Calculated properties

Calculations on RhB in P63/mmc with DFT-LDA yield a volume of 9.8 Å³ per atom.

Calculations on CaCuZn in Imma with r²SCAN yield an electron-phonon coupling constant λ of 0.472 and an electrons' mean free path at 300 K of 6.644 nm.

Calculations on monoclinic NbS2 in C2/m with HSE06+D3(BJ) yield a volume of 17.8 Å³ per atom.

Calculations on rhombohedral Ca2OS in R-3m with GGA-PBEsol yield a bulk modulus of 80 GPa.

Calculations on trigonal ordered Ba0.5Sr0.5CdZn in P-3m1 with GGA-PBEsol yield a resistivity times mean free path, ρλ (along c) of 18.27 10⁻¹⁶ Ω m², a Poisson's ratio (Hill average) of 0.356, a longitudinal speed of sound in a polycrystal of 2.868 km/s, a transverse speed of sound in a polycrystal of 1.357 km/s and an elastic Debye temperature of 149.9 K.

As measured, Nb2AlC (P63/mmc) has a band gap of 0 eV (a metal, no gap). Calculations on Nb2AlC in R-3m with rMS-RPBEl yield a calculated band gap of 0.00 eV.

With r²SCAN, we obtain for tetragonal LuNi2Si2 in I4/mmm (-2% [100] uniaxial strain) a lattice constant c of 9.528 Å, a density of 8.197 g/cm³, a mean distance to the nearest neighbour of 2.400 Å, a shortest distance from Lu to its first shell of neighbours of 2.969 Å, a longest distance from Lu to its first shell of neighbours of 3.089 Å and a mean transverse strain of 0.537 %.

With SevenNet-0 (machine-learned potential), we obtain for trigonal LaAu2ZnSi2 in P-3m1 a volume of 19.4 Å³ per atom.

With PET-OMAD-S (machine-learned potential), we obtain for NaBiS2 in R3m (remark: without LO-TO splitting) a highest zone-center phonon of 250 cm⁻¹.

With r²SCAN, we obtain for cubic ordered Mo0.75W0.25 in Fm-3m (remark: without LO-TO splitting) a highest zone-center phonon of 231 cm⁻¹.

With vdW-DF-C09, we obtain for monoclinic Zr2NiSn in P21/m a density of states within about 0.2 eV of the Fermi level of 0.960 states/eV per atom.

As measured, K2LiAlF6 (Fm-3m) has a volume of 12.06 Å³/atom (diffraction). Calculations on cubic K2LiAlF6 with PET-MAD-S 1.6 (machine-learned potential) yield a volume of 12.0 Å³ per atom.

With r²SCAN, we obtain for orthorhombic CaRuZn in Imma a density of states within about 0.2 eV of the Fermi level of 0.536 states/eV per atom, a Drude plasma energy (mean over directions) of 4.271 eV and a resistivity times mean free path, ρλ (mean over directions) of 13.78 10⁻¹⁶ Ω m².

Calculations on CoZnSi in P21/m with r2SCAN-L yield a calculated band gap of 0.00 eV.

Calculations on hexagonal KAuI2 in P63/mmc with r²SCAN yield a volume of 54.8 Å³ per atom.

Calculations on Hf2N2S in P-3m1 (at 6 GPa) with r²SCAN yield a change in volume of -3.054 %.